## Mn$_2$NiCuSb$_2$ in #160, +1.6% [0001] uniaxial strain
DFT (PBEsol) results
volume: 17 Å³/atom

## AlCrO$_3$ in #161
PBE+U results
volume: 9 Å³/atom

## PbHgSeTe in #156
DFT (PBEsol) results
volume: 36 Å³/atom

## CaIn$_2$ in #194, +1.2% (0001) biaxial strain
r2SCAN meta-GGA results
volume: 28 Å³/atom

## Ag2Tl2AsCl in Pmn21, -2% uniaxial strain along [001]
PET-MAD-S 1.6 (machine-learned potential) results
volume: 28 Å³/atom

## BaPbTi$_2$O$_6$ in #225
MACE-MPA-0+D3(BJ) (machine-learned potential) results
volume: 13 Å³/atom

## AuNiSe$_2$ in #38
DFT (PBEsol) results
volume: 21 Å³/atom

## ordered W$_{0.5}$Mo$_{0.5}$Te$_2$ in #187
DFT-LDA results
volume: 24 Å³/atom

## Ta$_4$Nb$_3$C$_7$ in #166, -2% (0001) biaxial strain
DFT (PBE) results
volume: 11 Å³/atom

## Sr2H2ClBr in P4mm, -1.6% uniaxial strain along [100]
PET-MAD-S 1.6+D3(BJ) (machine-learned potential) results
volume: 20 Å³/atom

## Rb$_3$CrBr$_6$ in #139
DFT (PBEsol) results
volume: 39 Å³/atom

## elemental potassium in #229
PET-OMat-S (machine-learned potential) results
volume: 73 Å³/atom
experiment: volume = 72.23 Å³/atom (78 K, diffraction)

## Sr2HfTiO6 in Amm2, +1.5% biaxial strain in the (001) plane
PET-OMat-S+D3(BJ) (machine-learned potential) results
volume: 13 Å³/atom

## scandium orthoaluminate in #161
DFT (PBE) results
volume: 10 Å³/atom
experiment: ScAlO3 (Pnma): volume = 9.30 Å³/atom (293 K, diffraction)

## Cu2FeGeS4 in I-42m, -1.6% uniaxial strain along [001]
SevenNet-0 (machine-learned potential) results
remark: not the ground state
volume: 19 Å³/atom
experiment: unstrained Cu2FeGeS4 (I-42m): volume = 18.63 Å³/atom (diffraction)

## Li3MnO3 in P42/mnm
PBE+U results
volume: 10 Å³/atom

## LiF2H in R-3m
DFT (PBE) results
volume: 9 Å³/atom

## ordered InGa$_{0.5}$Al$_{0.5}$S$_3$ in #187, under 0.5 GPa
PET-OMat-S+D3(BJ) (machine-learned potential) results
volume: 21 Å³/atom

## SrPbTi$_2$O$_6$ in #123, -2% (001) biaxial strain
MACE-MPA-0+D3(BJ) (machine-learned potential) results
volume: 12 Å³/atom

## gamma-Nb$_4$N$_3$ in #139
PET-OMat-S (machine-learned potential) results
volume: 12 Å³/atom

## BaMnS$_3$ in #194
MACE-MPA-0 (machine-learned potential) results
volume: 22 Å³/atom

## ThAu in #63, +1.5% (001) biaxial strain
DFT (PBEsol) results
volume: 25 Å³/atom

## wurtzite aluminium antimonide
MACE-MPA-0 (machine-learned potential) results
volume: 30 Å³/atom
experiment: AlSb (F-43m): volume = 28.86 Å³/atom (diffraction)

## Zr$_2$InSe$_3$ in #164
PET-OMat-S (machine-learned potential) results
volume: 25 Å³/atom

## zinc-blende beryllium selenide in #216, -1.2% [111] uniaxial strain
PBE+D3(BJ) results
volume: 17 Å³/atom

## ordered Sn$_{1.5}$Si$_{0.5}$C in #156, under 8 GPa
DFT-LDA results
volume: 16 Å³/atom

## MoCo$_2$Ni in #25
DFT (PBE) results
volume: 12 Å³/atom

## TiMoCo4 in Pmma
PET-OMat-S (machine-learned potential) results
volume: 12 Å³/atom

## zinc-blende aluminum monophosphide in #216
r2SCAN meta-GGA results
volume: 20 Å³/atom

## InAl$_5$N$_6$ in #8, -1.2% (100) biaxial strain
r2SCAN meta-GGA results
volume: 11 Å³/atom

## Mn$_2$Fe$_2$PdNi$_3$ in #99, +1.5% [001] uniaxial strain
DFT (PBEsol) results
volume: 12 Å³/atom

## Ge$_7$C in #156
PET-OMat-S (machine-learned potential) results
volume: 21 Å³/atom